Computed values

According to r2SCAN with spin–orbit coupling, YMn2AlC in Cmcm has a μ_orb of Y (spins ∥ a) of -0.001 μ_B, a μ_orb of Mn (spins ∥ a) of 0.012 μ_B, a μ_orb of C (spins ∥ a) of -0.002 μ_B, an orbital moment μL of Y for spins parallel to the c axis of -0.003 μ_B, an orbital moment μL of Mn for spins parallel to the c axis of 0.006 μ_B and an orbital moment μL of C for spins parallel to the c axis of -0.003 μ_B.

According to r2SCAN meta-GGA, the 197Au Mössbauer spectrum of V6NiAu in Pm-3 has a quadrupole splitting ΔEQ of Au of 0.01 mm/s, a zz component of the Au electric-field-gradient tensor in its principal axis system of 0.086 ×10²¹ V/m² and a ηQ(Au) of 0.00.

According to r2SCAN with spin–orbit coupling, NaBaP in P-62m has an intrinsic thermopower at 600 K of -151 uV/K.

At the r2SCAN meta-GGA level, Na2S2O8 in P-1 (300 K) shows a 50% quantile of the κL-weighted phonon frequency distribution for a 100 nm grain size of 67 cm-1.

According to r2SCAN with spin–orbit coupling, MoFeCo6 in P4/mmm has a MAE per unit volume of -0.032 MJ/m³ and a magnetocrystalline anisotropy (MCA) of -0.0026 meV per magnetic atom.

According to r2SCAN+rVV10, the 197Au Mössbauer spectrum of Sr5Au2N2 in C2/m has a quadrupole splitting ΔEQ of Au of -1.17 mm/s, a zz component of the Au electric-field-gradient tensor in its principal axis system of -11.0 ×10²¹ V/m² and a ηQ(Au) of 0.05.

According to r2SCAN meta-GGA, gold-197 Mössbauer spectra of Mg3Au4Al in P4/mmm has a quadrupole splitting ΔEQ of Au of -0.34 mm/s, a zz component of the Au electric-field-gradient tensor in its principal axis system of -3.13 ×10²¹ V/m² and a ηQ(Au) of 0.25.

According to r2SCAN meta-GGA, TiVIn2 in P4/mmm has a speed of the fastest magnons of 190 km/s.

According to r2SCAN meta-GGA, the Co2Si/Si(111) contact, with Zr segregation has an energy per unit interface area of 0.12 J/m^2.

At the G₀W₀@HSE06 level, Ag2GeS3 in Cmc2_1 (geometry: r2SCAN) shows a calculated energy band gap of 2.2 eV. Experimentally, it has a band gap of 1.98 eV (optical absorption edge).

According to r2SCAN with spin–orbit coupling, La4CoCu3 in P4/mmm has a MAE per unit volume of 0.017 MJ/m³ and a magnetocrystalline anisotropy (MCA) of 0.021 meV per magnetic atom.

At the HSE06 with spin–orbit coupling level, holes in Cu2HgGeSe2S2 in Fmm2 shows an absolute Seebeck coefficient S(T = 300 K) at doping level N = 1e+18 cm⁻³ of 512 uV/K, an absolute Seebeck coefficient S(T = 300 K) at doping level N = 1e+19 cm⁻³ of 322 uV/K, an absolute Seebeck coefficient S(T = 300 K) at doping level N = 1e+20 cm⁻³ of 167 uV/K and an absolute Seebeck coefficient S(T = 300 K) at doping level N = 1e+21 cm⁻³ of 62 uV/K.

According to r2SCAN+rVV10 shifted to the HSE06 gap, CsInNpBr6 in P312 has a direct-transition absorption coefficient α(589 nm) of 9.9 per μm.

According to r2SCAN meta-GGA, iridium-193 Mössbauer spectra of IrAu2Zn3 in Cmmm has a quadrupole splitting ΔEQ of Ir of 2.12 mm/s, a zz component of the Ir electric-field-gradient tensor in its principal axis system of 13.8 ×10²¹ V/m² and a ηQ(Ir) of 0.10.

According to r2SCAN+rVV10 with HSE06 band edges, P63mc PbI2(0001) [4H polytype] on F-43m GaP(111)B (remark: this method missed its lab check) has an Ec(PbI2) - Ec(GaP) of -2.24 eV.

At the r2SCAN with spin–orbit coupling level, InSiS3 in C2/m shows an intrinsic Seebeck coefficient along the least conductive principal axis at 900 K of 131 uV/K.

According to r2SCAN+U shifted to the HSE06 gap, Nd3Ti4O12 in Pnma (remark: 4f levels left out) has a direct-transition absorption coefficient α(589 nm) of 18 per μm.

At the r2SCAN+rVV10 level, GeAsS in Pnna shows a √⟨u²⟩ per Cartesian component for Ge at 0 K of 0.043 Å, a √⟨u²⟩ per Cartesian component for As at 0 K of 0.044 Å and a √⟨u²⟩ per Cartesian component for S at 0 K of 0.058 Å.

According to r2SCAN+rVV10, KAgHgBr5 in C2/c has a zz component of the Ag electric-field-gradient tensor in its principal axis system of -5.36 ×10²¹ V/m².

According to r2SCAN meta-GGA, iridium-193 Mössbauer spectra of TiNiIr in P6_3/mmc has a quadrupole splitting ΔEQ of Ir of -3.43 mm/s, a zz component of the Ir electric-field-gradient tensor in its principal axis system of -22.2 ×10²¹ V/m² and a ηQ(Ir) of 0.00.

According to r2SCAN with spin–orbit coupling, 4H-SrMnO3 in P6_3/mmc has an orbital moment μL of Mn for spins parallel to the c axis of -0.012 μ_B and a μ_orb of Mn (spins ∥ a) of -0.013 μ_B.

According to r2SCAN meta-GGA, Tl2IrF6 in P-3m1 has an unsigned on-site spin magnetic moment (Ir, w/ SOC) of 0.06 μ_B.

At the r2SCAN meta-GGA level, HfTi2Pd4Sb4 in I-42m shows a n (E ⊥ c) of 4.399 and a refractive index for light polarized along the c axis of 4.385.

According to r2SCAN meta-GGA, the 197Au Mössbauer spectrum of Pd14AuAl in Amm2 has a quadrupole splitting ΔEQ of Au of 1.04 mm/s, a zz component of the Au electric-field-gradient tensor in its principal axis system of 9.72 ×10²¹ V/m² and a ηQ(Au) of 0.18.

At the r2SCAN meta-GGA level, RbIrF6 in R-3m shows a zz component of the Ir electric-field-gradient tensor in its principal axis system of -50.1 ×10²¹ V/m², a ηQ(Ir) of 0.00, an Ir quadrupolar coupling constant CQ (absolute value) of 989 MHz and a highest Ir NQR frequency of 495 MHz.

According to r2SCAN meta-GGA, gold-197 Mössbauer spectra of Y2Pt4AuSi3 in P-4m2 has a quadrupole splitting ΔEQ of Au of -0.82 mm/s, a zz component of the Au electric-field-gradient tensor in its principal axis system of -7.71 ×10²¹ V/m² and a ηQ(Au) of 0.00.

At the r2SCAN with HSE06 band edges level, Cl on O's site in SrO2 in C2/c (in equilibrium with the phases into which the crystal would decompose) shows a defect formation energy ΔHD,q (q = +1, EF = EV) of 0.44 eV.

According to r2SCAN+rVV10, BaHgSiSe4 in Ama2 has a zz component of the Hg electric-field-gradient tensor in its principal axis system of -23.2 ×10²¹ V/m² and a ηQ(Hg) of 0.45.

According to r2SCAN with HSE06 band edges, a tantalum-on-sodium antisite defect in NaBa3TaO6 in R-3c (remark: further charges may be stable) has a trap depth Ec − Et (+/0) of 0.59 eV.

At the r2SCAN+rVV10 level, Sb(0001) on top of BiOCl(001) (matlockite type) shows an equilibrium interface separation deq of 2.94 Å.

According to r2SCAN+rVV10, gold-197 Mössbauer spectra of AuSn4Te5 in I4/mmm has a quadrupole splitting ΔEQ of Au of -0.44 mm/s, a zz component of the Au electric-field-gradient tensor in its principal axis system of -4.12 ×10²¹ V/m² and a ηQ(Au) of 0.00.

At the r2SCAN with HSE06 band edges level, substitutional tungsten on the arsenic site in As2O5 in P2_12_12_1 (4a site at x = 0.12, y = 0.65, z = 0.9, in equilibrium with the competing phases the host would decompose into) (remark: further charges may be stable) shows a defect formation enthalpy with the Fermi energy at midgap of -0.02 eV.